DFT results

r2SCAN+rVV10 run on carbon disulphide (CS₂) in Pa-3 finished: bulk modulus K = 7 GPa
PET-OMat-S (machine-learned potential) run on Zr₃Cu in Pm-3m finished: volume per atom = 20.1 Å³/atom
r2SCAN+D3(BJ) run on HfZrSnSe₆ in R-3 finished: lattice constant a = 6.567 angstrom, cell parameter along the c axis = 37.39 angstrom, D_calc = 6.151 g/cc, mean nearest-neighbor separation = 2.688 angstrom
HSE06 run on RbInBiH in R3m finished: calculated direct gap Eg,dir = 0.420 eV
HSE06 run on Ca₂TaPt₄Si₃ in P-4m2 finished: volume per atom = 17.9 Å³/atom
HSEsol run on rock-salt InP in Fm-3m finished: volume per atom = 20.0 Å³/atom [measured: InP (F-43m): volume 25.03 Å³/atom (diffraction)]
r2SCAN run on RuSb in Pnma, +2.4% biaxial strain in the (010) plane, other dimensions held finished: mean nearest-neighbor separation = 2.655 angstrom, shortest bond length from Sb to its first coordination sphere = 2.655 angstrom, first-shell Sb bond distance (max.) = 2.773 angstrom
BEEF-vdW run on MnBeSe₂ in I-42d (remark: not the ground state) finished: mh* (harmonic average over directions) = 0.435 m_0, highest spin magnetic moment among all atomic sites = 4.342 μ_B
PET-OMat-S (machine-learned potential) run on Ta₃Fe₂Au in P4/mmm finished: frequency of the lowest Γ-point optical mode (negative values denote imaginary frequencies) = 63.87 cm^-1
EAM (force field) run on CuAg in Pmma finished: bulk modulus K = 114 GPa
revTPSS run on NaSr₂Ca₂B₃N₆ in Fmmm finished: electron effective mass = 0.38 m_0
PBEsol run on Hg₅Se₂Te₃ in Immm finished: formation enthalpy = -0.07 eV atom⁻¹